Within PBEsol, monoclinic Al$_{2}$Ga$_{2}$P$_{3}$As in #6 (under biaxial strain of +3.6% in the (100) plane) is found to have a lattice constant a of 6.668 Å, a lattice constant b of 4.038 Å, a lattice constant c of 6.986 Å, a density of 3.402 g/cm³, a mean distance to the nearest neighbour of 2.389 Å and a shortest distance from Al to its first shell of neighbours of 2.389 Å.

Within LDA, orthorhombic HGaO$_{2}$ in #58 (remark: doubtful: it includes the strain energy of another functional's geometry) is found to have a formation energy of -1.89 eV per atom. Measurements on HGaO2 (Pnma) find a formation enthalpy of -705.1 kJ/mol (powder, from solubility measurements and heat-capacity entropy).

monoclinic PdPtGe$_{2}$ in #11 (uniaxial [010] strain of +3%) was studied in PBEsol, where its lattice constant a equals 5.661 Å, its lattice constant b equals 3.754 Å, its lattice constant c equals 6.066 Å, its density equals 11.51 g/cm³, its mean distance to the nearest neighbour equals 2.484 Å and its shortest distance from Pd to its first shell of neighbours equals 2.478 Å.

A free-standing 2D crystal of InSbSe$_{3}$ was studied in PBE (remark: doubtful), where its ionization energy equals 5.61 eV.

Within RPBE, In2Al2P3As in R3m (-3.6% biaxial strain in the (0001) plane, other dimensions held) is found to have an electron effective mass of 0.29 electron masses.

orthorhombic PtTiSiGe in #26 was studied in r2SCAN, where its longest distance from Pt to its first shell of neighbours equals 2.629 Å.

wurtzite AlSb in P63mc was studied in LDA, where its shear modulus (Hill average) equals 30.06 GPa, its Young's modulus (Hill average) equals 76.65 GPa, its elastic constant C11 equals 101.0 GPa, its elastic constant C12 equals 38.81 GPa and its elastic constant C13 equals 28.51 GPa. Experimentally, AlSb (F-43m) has a shear modulus of 33 GPa (polycrystal, 298 K). Experimentally, AlSb (zincblende, F-43m) has a Young's modulus of 79.4 GPa (isotropic polycrystal average).

Within WC, Heusler InCu$_{2}$Lu in #225 is found to have a density of states within about 0.2 eV of the Fermi level of 0.327 states/eV per atom and a mean Fermi velocity of 7.256 10⁵ m/s.

Within optB88-vdW, cubic V$_{2}$Co in #225 (remark: doubtful: the cell is unstable against strain in DFT) is found to have an elastic constant C11 of 236.2 GPa, an elastic constant C12 of 166.4 GPa and an elastic constant C44 of -10.29 GPa.

rhombohedral K$_{2}$ClBr in #166 (under biaxial strain of -1.6% in the (0001) plane) was studied in PBE, where its lattice constant a equals 4.546 Å, its lattice constant c equals 23.03 Å, its density equals 2.340 g/cm³, its mean distance to the nearest neighbour equals 3.226 Å, its shortest distance from Br to its first shell of neighbours equals 3.304 Å and its longest distance from Br to its first shell of neighbours equals 3.304 Å.

A sheet of SbVC2 was studied in HSE06 (remark: doubtful), where its electron affinity equals 5.39 eV.

monoclinic Ti$_{8}$Si$_{7}$Ge in #10 (uniaxial [100] strain of -2.4%) was studied in PBE, where its volume equals 14.7 Å³ per atom.

Within MACE-MPA-0 (machine-learned potential), rhombohedral NbTaP$_{2}$ in #166 is found to have a volume of 15.0 Å³ per atom.

Within MACE-MPA-0 (machine-learned potential), trigonal Mo$_{7}$NbN$_{8}$ in #156 is found to have an elastic constant C44 of 170.6 GPa, a Poisson's ratio (Hill average) of 0.319, a longitudinal speed of sound in a polycrystal of 7.943 km/s, a transverse speed of sound in a polycrystal of 4.096 km/s and an elastic Debye temperature of 631.4 K.

tetragonal Ni$_{2}$KSe$_{2}$ in #139 (under biaxial strain of +2% in the (001) plane) was studied in PET-MAD-S 1.6 (machine-learned potential), where its lowest optical phonon at the zone centre (negative if imaginary) equals -51.47 cm⁻¹.

Ga7AlSb8 in P3m1 was studied in PBEsol, where its formation energy equals -0.11 eV per atom.

Within HSE06, InAlPSb in P3m1 (on the lattice of GaAlPSb) is found to have a calculated smallest direct gap of 1.167 eV.

tetragonal Cu$_{2}$ZnSnSe$_{4}$ (CZTSe) in #121 (under biaxial strain of +1.5% in the (100) plane) was studied in PBE, where its lattice constant c equals 11.70 Å, its density equals 5.380 g/cm³, its mean distance to the nearest neighbour equals 2.474 Å, its shortest distance from Zn to its first shell of neighbours equals 2.516 Å, its longest distance from Zn to its first shell of neighbours equals 2.516 Å and its strain normal to the (100) plane equals -1.848 %. Experimentally, unstrained Cu2ZnSnSe4 (I-42m) has a = 5.688, c = 11.401 Å (powder XRD). Experimentally, unstrained Cu2ZnSnSe4 (stannite, I-42m) has a density of 5.67 g/cm³ (298 K).

monoclinic ZnMnP$_{4}$ in #14 was studied in PBE, where its lattice constant a equals 8.964 Å, its lattice constant b equals 7.324 Å, its lattice constant c equals 7.659 Å and its β of the conventional cell equals 102.4 °.

Within LAK, W2GeSiO8 in C2/m is found to have a volume of 10.0 Å³ per atom.

Within PET-OMat-S (machine-learned potential), Ta3Mo3C4 in P3m1 (remark: without LO-TO splitting) is found to have a highest zone-center phonon of 664 cm⁻¹.

cubic perovskite barium germanate in #221 was studied in HSE06, where its calculated band gap equals 0.36 eV.

A free-standing 2D crystal of Sc$_{2}$SnTe$_{4}$ was studied in LDA (remark: doubtful: it includes the strain energy of another functional's geometry), where its formation energy equals -0.84 eV per atom.

Within PBE0@PBE, monoclinic AuTeI in #14 (+3% (010) biaxial strain, out-of-plane dimension fixed) is found to have a calculated band gap of 2.08 eV. Measurements on unstrained AuTeI (P21/c) find an optical gap of 0.9 eV (approximate value, spectral reflectance).

Within PBE, InAlAsSb in Pmm2 is found to have a density of 4.737 g/cm³, a mean distance to the nearest neighbour of 2.617 Å, a lattice constant a of 4.348 Å, a lattice constant b of 4.398 Å, a lattice constant c of 6.205 Å and a mean distance from the Al site to its 4 nearest neighbours of 2.613 Å.

monoclinic Ni$_{3}$PtSi$_{4}$ in #6 was studied in PBE, where its lattice constant a equals 5.278 Å, its lattice constant b equals 3.436 Å, its lattice constant c equals 5.751 Å, its density equals 7.698 g/cm³, its mean distance to the nearest neighbour equals 2.321 Å and its β of the conventional cell equals 90.22 °.

monoclinic K$_{2}$SnCl$_{6}$ (potassium hexachlorostannate) in #14 (under biaxial strain of +2.4% in the (010) plane) was studied in PBEsol (remark: doubtful), where its hole mass (harmonic mean over directions) equals 3.074 m_e.

monoclinic Ru$_{3}$WO$_{8}$ in #10 was studied in r2SCAN, where its volume equals 10.7 Å³ per atom.

Within r²SCAN+D3(BJ), PbZnTe2 in P-4m2 (on the lattice of CdZnTe2) (remark: doubtful: so small a gap may close between the k-points) is found to have a calculated band gap of 0.06 eV.

Within PBE, trigonal FeLiCs$_{2}$F$_{6}$ in #164 is found to have a volume of 18.3 Å³ per atom.

Within PBE, rhombohedral AlCuC$_{2}$O$_{6}$ in #148 is found to have a calculated band gap of 1.37 eV.

o-hafnium oxide in #29 (uniaxial [010] strain of -1.6%) was studied in PBEsol (remark: doubtful), where its electron effective mass equals 1.58 electron masses.